{"formula": "Y6TiBi2", "sg": "P-62m", "xc": "r2SCAN+rVV10", "shear modulus of elasticity [GPa]": 32.9, "Young's modulus [GPa]": 82.4, "Poisson's ratio (μ)": 0.25, "density [g/cm³]": 6.27, "bulk modulus (K) [GPa]": 55.0, "universal anisotropy": 0.40}
{"formula": "ZrMn2", "sg": "P63/mmc", "xc": "r²SCAN", "shear modulus of elasticity [GPa]": 79.5, "Young's modulus [GPa]": 182, "Poisson's ratio (μ)": 0.14, "density [g/cm³]": 6.70, "bulk modulus (K) [GPa]": 85.0, "universal anisotropy": 0.00, "expt.": "bulk modulus = 150 GPa (powder, high-pressure X-ray diffraction)"}